Simulation summary

CsCl-type AlRu, (001) plane strained biaxially by +1.2% by revTPSS → lowest ω_opt(Γ) (< 0 if imaginary) 316.1 cm⁻¹
Pb2SeTe (P4/mmm), +0.75% uniaxial deformation along [110] by DFT-PBE → calculated band gap 0.26 eV [lab value: unstrained PbSe0.5Te0.5 (alloy, Fm-3m): band gap 0.3 eV (300 K, optical gap)]
Zn2CdMgSe4 (Pm), (001) plane strained biaxially by +0.8% by DFT-PBE → cell volume per atom 26.2 Å³ per atom
anatase HfO2, (001) plane strained biaxially by -0.5% by vdW-DF → strain energy per atom 0.257 meV per atom, mean in-plane normal stress in the tension-positive convention -1.253 GPa
DyY (Pm-3m) by DFT (LDA) (remark: not the ground state) → E_f 0.11 eV/atom
Ga3AlLi4O8 (P1), (001) plane strained biaxially by +2.4% by DFT (r2SCAN) → cell volume per atom 10.9 Å³ per atom
AlCu (P63/mmc), on the lattice of SnCu by DFT (r2SCAN) → electronic density of states near the Fermi level (within about 0.2 eV) 0.504 states/eV per atom, average vF 9.154 10⁵ m/s
Al2Ga5InAs8 (Cm) by DFT-PBE → cell volume per atom 24.4 Å³ per atom
layered perovskite MoSr2O4 by DFT-PBEsol → cell volume per atom 13.8 Å³ per atom
Ti2PbBaO6 (Fm-3m) by SevenNet-0 (machine-learned potential) → E_f -2.73 eV/atom
Ga4Se3S (P3m1) by DFT (LDA) → calculated band gap 0.79 eV
Zn3Mg4O7 (R-3m), under biaxial strain of +2.4% in the (0001) plane, other dimensions fixed by DFT (r2SCAN) → hole effective mass (harmonic mean over directions) 1.353 m_e, strain energy per atom 14.07 meV per atom, mean in-plane normal stress in the tension-positive convention 9.407 GPa
BeCd2S2Se (Imm2) by PET-OMAD-S (machine-learned potential) → bulk modulus B0 65 GPa
Lu2FeLaO6 (Amm2) by CHGNet 0.3.0 (machine-learned potential) → VRH shear modulus G 46.09 GPa, Young's modulus E in the Hill approximation 125.6 GPa, ν_VRH 0.362, longitudinal sound velocity vl (polycrystalline) 5.171 km/s, shear sound speed (polycrystalline) 2.403 km/s, Debye temperature derived from elastic moduli 339.8 K
CuRb2SbCl6 (Fm-3m) by DFT (r2SCAN) → electron band mass 0.37 m_e
Heusler InNi2Mg, (001) plane strained biaxially by +0.75% by optB88-vdW → density of states at the Fermi level 0.590 states/eV per atom, average vF 5.959 10⁵ m/s, strain energy per atom 0.535 meV per atom, mean in-plane normal stress in the tension-positive convention 0.840 GPa